Simulation summary

Calculations on NiO2F (C2221, orthorhombic) with optB86b-vdW (remark: doubtful: it includes the strain energy of another functional's geometry) yield an E_form of -0.9 eV per atom.

Calculations on SnPt3Se8 (C2/m, monoclinic) (under +2.25% shear between [010] and [100]) with rev-vdW-DF2 (remark: doubtful: it relaxed to a cell whose proportions differ from the given one's by over 8%) yield a theoretical band gap of 0.0 eV.

With r2SCAN+rVV10, we obtain for VPt2S6 (P-3m1, trigonal) a density of states N(E) averaged over approximately E_F ± 0.2 eV of 0.270 states/eV per atom, an electron spin polarization in an energy window around E_F of 71.74 % and a largest local spin magnetic moment μ_spin of 1.389 μB.

Calculations on trigonal Se (P3121, trigonal) (uniaxially strained by +1.5% along [11-20]) with rev-vdW-DF2 yield a V/N of 25 Å^3/atom. Measurements on unstrained Se (P3121) find a volume of 27.26 Å³/atom (diffraction).

With r²SCAN, we obtain for a 2D sheet of Bi2Te3 a mean distance to the closest neighbouring atom of 2.981 angstrom, a thickness excluding van der Waals radii of 6.586 angstrom, a length of lattice vector a of 4.393 angstrom, a length of lattice vector b of 11.01 angstrom and an average distance from the Bi site to its first coordination shell of 3.098 angstrom.

Calculations on Ba3SiCl2 (Immm) with PET-MAD-S 1.6 (machine-learned potential) yield a bulk elastic modulus of 23 GPa.

With LDA, we obtain for Ge3Bi2Te6 (R-3m, rhombohedral) an E_form of -0.2 eV per atom. Measurements on it find a formation enthalpy of -234 kJ/mol.

With r²SCAN, we obtain for CoB4O7 (Cmcm) (spins ferromagnetic) (remark: doubtful) an electron band mass of 7.59 m_e.